DFT results

Formula & Symmetry & System & Functional & Remark & Atomic volume [A^3/atom] & observed \\
\hline
LiYbMn2P2 & P-3m1 & - & PET-OMat-S (machine-learned potential) & not the ground state & 13.8 & - \\
W$_{2}$Ru$_{7}$Pt & P3m1 & - & GGA-PBEsol & - & 14.0 & - \\
Ta₃ReS₆Se₂ & Imm2 & biaxial ε_∥ = +3%, (010) plane & r2SCAN+D3(BJ) & - & 20.4 & - \\
PdNi$_{3}$Au$_{3}$In$_{3}$ & P3m1 & -0.8% isotropic strain within the (0001) plane & r²SCAN & - & 17.1 & - \\
VTi$_{2}$Si$_{3}$C$_{6}$ & P3m1 & ε_[11$\bar{2}$0] = -1%, uniaxial & r²SCAN & - & 11.4 & - \\
Cr3Te2Se2 & C2/m & - & r²SCAN & - & 22.9 & - \\
Mn$_{2}$Rh$_{3}$Ge & P$\bar{3}$m1 & at 6 gigapascals & GGA-PBEsol & - & 13.1 & - \\
Lu$_{2}$Cu$_{2}$SrPbTe$_{6}$ & Amm2 & - & GGA-PBEsol & - & 27.4 & - \\
Ni2FeGaN & P4/mmm & - & r²SCAN & - & 10.7 & - \\
NiAs-type VS & - & at 2.5 gigapascals & vdW-DF3-opt1 & - & 12.8 & VS (P63/mmc) at ambient pressure: volume 14.21 Å³/atom (diffraction) \\
Mn$_{2}$Mo & P6$_{3}$/mmc & - & GGA-PBEsol & - & 12.0 & - \\
TiPt & P4/nmm & - & r²SCAN & - & 16.2 & TiPt (Pm-3m): volume 16.26 Å³/atom (diffraction) \\
NaCaLuF6 & P3 & - & PET-MAD-S 1.6 (machine-learned potential) & - & 11.8 & - \\
Na2Ag2GeSn & P-6m2 & - & SevenNet-l3i5 (machine-learned potential) & - & 21.7 & - \\
NbPt2Se3Te3 & P3m1 & - & rev-vdW-DF2 & - & 23.9 & - \\
Y2O & P-3m1 & - & r²SCAN & - & 20.6 & - \\